Calculated properties

Crystal	Symmetry	Case	Theory	V/N [Å3/atom]	observed
K₂CuBi	Cmcm	-	HSE	34.8	-
Mg₂Si₂PSb₃	C2	-	HSE	27.4	-
Pb₂GeSn	Pmm2	-	HSE	35.2	-
CsRbBr₄	C2/m	-	PET-OMat-S+D3(BJ) (machine-learned potential)	43.7	-
Ca₃STe₂	P3̄m1	-	PET-OMat-S (machine-learned potential)	29.4	-
Bi₄As₂S₃	P3̄m1	-	HSE06+D3	26.4	-
CaCu2InS4	I-42m	-	GGA-PBEsol	19.2	-
KGaH4	F-43m	-	GAM	17.7	KGaH4 (Pnma): volume 15.26 Å³/atom (diffraction)
Mo2NiAl3	R-3m	-	r2SCAN+rVV10	13.7	-
Cd₂Mg₃S₂Te₃	R3m	+2% equibiaxial strain in (0001)	GGA-PBEsol	30.1	-
Rb₂ZrCl₂Br₄	C2/m	-1% uniaxial strain parallel to [010]	r²SCAN	32.6	-
Lu₂ScF₉	R3̄	-	rev-vdW-DF2	13.3	-
Ru6ZnGaSn4	P6/mmm	-	GGA-PBEsol	18.5	-
BaAs₂InS₄	I222	-	GGA-PBEsol	23.5	-
HfSnS₄	P3̄m1	-	rev-vdW-DF2	22.7	-
V₃Si₂Ge₄	C2	-	r2SCAN-L	13.9	-
Zr₃MnO	Pm3̄m	-3% uniaxial strain parallel to [110]	r2SCAN+rVV10	17.3	-
ZrNi₄Ga	F4̄3m	-	r²SCAN	12.7	-
AgPt2Si	C2/m	-	MACE-MPA-0 (machine-learned potential)	16.0	-
Ti2CoAl8	P4/mmm	-	GGA-PBEsol	15.1	-
LaRuAsO	P4/nmm	-	r2SCAN+rVV10	18.0	-
HfV₂Rh₉	P3̄m1	+0.8% equibiaxial strain in (0001)	HSE	13.9	-
YScO₄	Cm	external pressure of 3 GPa	GGA-PBEsol	11.3	-
Ru₄Ni₂Al₅Ga	I4/mmm	-	GGA-PBEsol	12.8	-